Calculated properties

| crystal | symmetry | case | method | volume [Å³/atom] | experiment |
|---|---|---|---|---|---|
| Pt2CuAl6 | P-3m1 | at 4 GPa | GGA-PBEsol | 16.1 | - |
| chalcopyrite MgSiP2 | I-42d | - | DFT-LDA | 20.4 | volume = 20.65 Å³/atom (diffraction) |
| cubic perovskite SrSnO3 | - | - | PBEsol+D3(BJ) | 13.1 | SrSnO3 (Pnma): volume = 13.07 Å³/atom (diffraction) |
| ZnMnSeS | P3m1 | - | GGA-PBE | 22.9 | - |